{"compound": "ScCu₂", "space_group": "I4/mmm", "method": "PBEsol", "lattice constant a [Å]": 3.251, "lattice constant c [Å]": 8.243, "density [g/cm³]": 6.560, "mean distance to the nearest neighbour [Å]": 2.641}
{"compound": "MgZnSe₂", "space_group": "R3̄m", "system": "-1.2% uniaxial strain along [0001]", "method": "PBEsol", "lattice constant a [Å]": 3.804, "lattice constant c [Å]": 18.36, "density [g/cm³]": 5.360, "mean distance to the nearest neighbour [Å]": 2.659, "shortest distance from Mg to its first shell of neighbours [Å]": 2.714, "longest distance from Mg to its first shell of neighbours [Å]": 2.714}
{"compound": "cubic antiperovskite potassium auride oxide", "system": "at 3 GPa", "method": "r²SCAN", "lattice constant a [Å]": 5.046, "density [g/cm³]": 4.269, "mean distance to the nearest neighbour [Å]": 2.732, "shortest distance from K to its first shell of neighbours [Å]": 2.523, "longest distance from K to its first shell of neighbours [Å]": 2.523, "change in volume [%]": -10.13, "observed": "K3AuO (Pm-3m) at ambient pressure: a = 5.24 Å (X-ray diffraction)"}
{"compound": "CaMg₂Sb₂", "space_group": "P3̄m1", "method": "PBEsol", "lattice constant a [Å]": 4.642, "lattice constant c [Å]": 7.463, "density [g/cm³]": 3.960, "mean distance to the nearest neighbour [Å]": 2.920, "shortest distance from Sb to its first shell of neighbours [Å]": 2.843, "longest distance from Sb to its first shell of neighbours [Å]": 3.230, "observed": "a = 4.66, c = 7.58 Å (CaAl2Si2 type, trigonal, literature diffraction), density = 3.95 g/cm³ (Al2CaSi2 type, direct density measurement)"}
{"compound": "rhombohedral BaTiO3", "space_group": "R3m", "method": "r²SCAN", "lattice constant a [Å]": 5.678, "lattice constant c [Å]": 6.981, "density [g/cm³]": 5.961, "mean distance to the nearest neighbour [Å]": 2.067, "shortest distance from O to its first shell of neighbours [Å]": 1.889, "longest distance from O to its first shell of neighbours [Å]": 1.889, "observed": "a = 5.655, c = 6.953 Å (diffraction); BaTiO3 (phase not stated): density = 6.02 g/cm³ (with 0.45 wt% Fe2O3)"}
{"compound": "aluminium hydride", "space_group": "R3̄c", "system": "at 5 GPa", "method": "PBEsol", "lattice constant a [Å]": 4.162, "lattice constant c [Å]": 11.54, "density [g/cm³]": 1.727, "mean distance to the nearest neighbour [Å]": 1.705, "shortest distance from H to its first shell of neighbours [Å]": 1.705, "longest distance from H to its first shell of neighbours [Å]": 1.705, "observed": "AlH3 (R-3c) at ambient pressure: a = 4.449, c = 11.804 Å (powder), density = 1.48 g/cm³"}
{"compound": "alpha-gallia", "system": "at 6 GPa", "method": "PBEsol", "lattice constant a [Å]": 4.968, "lattice constant c [Å]": 13.31, "density [g/cm³]": 6.563, "mean distance to the nearest neighbour [Å]": 1.915, "shortest distance from Ga to its first shell of neighbours [Å]": 1.915, "longest distance from Ga to its first shell of neighbours [Å]": 2.063, "observed": "Ga2O3 (corundum, R-3c) at ambient pressure: a = 4.982, c = 13.439 Å; Ga2O3 (α, R-3c) at ambient pressure: density = 6.44 g/cm³ (X-ray density)"}
{"compound": "antifluorite lithium sulphide", "space_group": "Fm3̄m", "method": "PBEsol", "lattice constant a [Å]": 5.654, "density [g/cm³]": 1.688, "mean distance to the nearest neighbour [Å]": 2.448, "mean distance from S to its 8 nearest neighbours [Å]": 2.448, "observed": "a = 5.71 Å (fluorite, X-ray diffraction), density = 1.66 g/cm³"}
{"compound": "A7 elemental antimony", "system": "at 0.5 GPa", "method": "PBEsol", "lattice constant a [Å]": 4.310, "lattice constant c [Å]": 10.99, "density [g/cm³]": 6.861, "mean distance to the nearest neighbour [Å]": 2.923, "shortest distance from Sb to its first shell of neighbours [Å]": 2.923, "longest distance from Sb to its first shell of neighbours [Å]": 3.276, "observed": "Sb (rhombohedral, R-3m) at ambient pressure: a = 4.307, c = 11.273 Å (hexagonal axes), density = 6.6 g/cm³"}
{"compound": "half-Heusler titanium cobalt antimonide", "method": "PBEsol", "lattice constant a [Å]": 5.817, "density [g/cm³]": 7.711, "mean distance to the nearest neighbour [Å]": 2.519, "shortest distance from Co to its first shell of neighbours [Å]": 2.519, "longest distance from Co to its first shell of neighbours [Å]": 2.519, "observed": "a = 5.872 Å (MgAgAs type (half-Heusler))"}
{"compound": "ZrNbMoC₂", "space_group": "R3m", "method": "PBEsol", "lattice constant a [Å]": 3.176, "lattice constant c [Å]": 22.24, "density [g/cm³]": 7.796, "mean distance to the nearest neighbour [Å]": 2.179}
{"compound": "antifluorite disodium selenide", "system": "at 0.5 GPa", "method": "PBEsol", "lattice constant a [Å]": 6.718, "density [g/cm³]": 2.737, "mean distance to the nearest neighbour [Å]": 2.909, "shortest distance from Na to its first shell of neighbours [Å]": 2.909, "longest distance from Na to its first shell of neighbours [Å]": 2.909, "change in volume [%]": -1.851, "observed": "Na2Se (CaF2 type, Fm-3m) at ambient pressure: density = 2.58 g/cm³; Na2Se (antifluorite, Fm-3m) at ambient pressure: a = 6.809 Å"}
{"compound": "B1 magnesium sulphide", "system": "at 10 GPa", "method": "PBEsol", "lattice constant a [Å]": 5.004, "density [g/cm³]": 2.987, "mean distance to the nearest neighbour [Å]": 2.502, "shortest distance from Mg to its first shell of neighbours [Å]": 2.502, "longest distance from Mg to its first shell of neighbours [Å]": 2.502, "change in volume [%]": -9.753, "observed": "MgS (cubic, Fm-3m) at ambient pressure: density = 2.68 g/cm³ (theoretical density); MgS (rock salt, Fm-3m) at ambient pressure: a = 5.203 Å (300 K, X-ray diffraction)"}
{"compound": "B1 zirconium monocarbide", "system": "at 6 GPa", "method": "PBEsol", "lattice constant a [Å]": 4.632, "density [g/cm³]": 6.901, "mean distance to the nearest neighbour [Å]": 2.316, "shortest distance from C to its first shell of neighbours [Å]": 2.316, "longest distance from C to its first shell of neighbours [Å]": 2.316, "change in volume [%]": -2.385, "observed": "ZrC (Fm-3m) at ambient pressure: a = 4.7 Å, density = 6.63 g/cm³ (298 K)"}
{"compound": "rock-salt SrO", "space_group": "Fm-3m", "method": "PBEsol", "lattice constant a [Å]": 5.133, "density [g/cm³]": 5.089, "mean distance to the nearest neighbour [Å]": 2.566, "observed": "a = 5.16 Å (powder, X-ray diffraction), density = 5.1 g/cm³ (cubic, 298 K)"}
{"compound": "rock-salt zirconium mononitride", "system": "at 2.5 GPa", "method": "PBEsol", "lattice constant a [Å]": 4.541, "density [g/cm³]": 7.466, "mean distance to the nearest neighbour [Å]": 2.270, "shortest distance from Zr to its first shell of neighbours [Å]": 2.270, "longest distance from Zr to its first shell of neighbours [Å]": 2.270, "change in volume [%]": -0.907, "observed": "ZrN (fcc, Fm-3m) at ambient pressure: a = 4.577 Å, density = 7.32 g/cm³"}
{"compound": "MgZnO₂", "space_group": "P3m1", "system": "-1.5% biaxial strain in the (0001) plane", "method": "PBEsol", "lattice constant a [Å]": 3.216, "lattice constant c [Å]": 5.210, "density [g/cm³]": 4.329, "mean distance to the nearest neighbour [Å]": 1.961, "shortest distance from Mg to its first shell of neighbours [Å]": 1.951, "longest distance from Mg to its first shell of neighbours [Å]": 1.980}
{"compound": "Ru₃Ir", "space_group": "P6̄m2", "method": "PBEsol", "lattice constant a [Å]": 2.699, "lattice constant c [Å]": 8.561, "density [g/cm³]": 15.23, "mean distance to the nearest neighbour [Å]": 2.630}
{"compound": "cubic cerium(IV) oxide", "method": "r²SCAN", "lattice constant a [Å]": 5.435, "density [g/cm³]": 7.121, "mean distance to the nearest neighbour [Å]": 2.353, "shortest distance from Ce to its first shell of neighbours [Å]": 2.353, "longest distance from Ce to its first shell of neighbours [Å]": 2.353, "observed": "a = 5.41 Å (fluorite, X-ray diffraction), density = 7.22 g/cm³"}
{"compound": "antifluorite rubidium sulphide", "space_group": "Fm3̄m", "system": "at 4 GPa", "method": "PBEsol", "lattice constant a [Å]": 7.276, "density [g/cm³]": 3.500, "mean distance to the nearest neighbour [Å]": 3.151, "shortest distance from Rb to its first shell of neighbours [Å]": 3.151, "longest distance from Rb to its first shell of neighbours [Å]": 3.151, "change in volume [%]": -14.48, "observed": "Rb2S (Fm-3m) at ambient pressure: a = 7.65 Å, density = 2.91 g/cm³ (293 K)"}
{"compound": "hcp Mg", "space_group": "P63/mmc", "method": "PBEsol", "lattice constant a [Å]": 3.180, "lattice constant c [Å]": 5.138, "density [g/cm³]": 1.794, "mean distance to the nearest neighbour [Å]": 3.158, "observed": "a = 3.21, c = 5.21 Å (cph), density = 1.74 g/cm³ (cast)"}
{"compound": "cubic BAs", "space_group": "F-43m", "system": "at 3 GPa", "method": "PBEsol", "lattice constant a [Å]": 4.748, "density [g/cm³]": 5.319, "mean distance to the nearest neighbour [Å]": 2.056, "shortest distance from B to its first shell of neighbours [Å]": 2.056, "longest distance from B to its first shell of neighbours [Å]": 2.056, "change in volume [%]": -2.017, "observed": "BAs (F-43m) at ambient pressure: a = 4.777 Å; BAs (zincblende, F-43m) at ambient pressure: density = 5.22 g/cm³ (300 K)"}
{"compound": "anatase (titania)", "method": "PBEsol", "lattice constant a [Å]": 3.773, "lattice constant c [Å]": 9.564, "density [g/cm³]": 3.896, "mean distance to the nearest neighbour [Å]": 1.930, "observed": "a = 3.784, c = 9.515 Å (anatase), density = 3.9 g/cm³ (anatase, specific gravity)"}
{"compound": "W2PtAl5", "space_group": "P4/mmm", "method": "PBEsol", "lattice constant a [Å]": 3.835, "lattice constant c [Å]": 8.151, "density [g/cm³]": 9.662, "mean distance to the nearest neighbour [Å]": 2.712}